Computed values

[PBEsol] PdCd3 in #221: mean atomic volume = 18.1 Å³/atom
[PBE] Mo6AlSi in #200: N(E) within ~0.2 eV of EF = 0.515 states/eV per atom
[PBE] TiW in #221, +2.4% strain applied along the [111] axis: mean atomic volume = 16.2 Å³/atom
[vdW-DF-cx] OsSnSe in #31 (remark: without LO-TO splitting): highest optical phonon frequency at Γ = 270 cm-1
[PBE] In2S3 in #167 (remark: without LO-TO splitting): highest optical phonon frequency at Γ = 317 cm-1 [lab value: In2S3 (tetragonal defect spinel, I41/amd): highest zone-centre phonon 367 cm⁻¹ (Raman scattering)]
[SevenNet-0 (machine-learned potential)] WMoN2 in #156, (0001) in-plane biaxial strain of +2%: energy relative to the unstrained structure = 14.80 meV/atom, mean biaxial stress (tension positive) = 10.69 GPa
[r²SCAN+rVV10] MgCdCu2O4 in #6: net magnetic moment μ = 0.25 μ_B/atom
[PBE] In2GaAlO4 in #162 (remark: doubtful): N(E) within ~0.4 eV of EF = 0.042 states/eV per atom
[LDA] alpha-GaN: computed band gap Eg = 2.11 eV [lab value: band gap 3.4 eV (wurtzite, optical)]
[LDA] GeSi4 in R3m, +3% uniaxial strain along [0001]: hole conductivity effective mass (directional harmonic mean) = 0.189 m_0
[PBE] Ga8N5P3 in #156, (0001) in-plane biaxial strain of +3%: energy relative to the unstrained structure = 17.14 meV/atom, mean biaxial stress (tension positive) = 5.979 GPa
[PET-OMat-S (machine-learned potential)] LuCrGe2 in #63 (remark: without LO-TO splitting): highest optical phonon frequency at Γ = 334 cm-1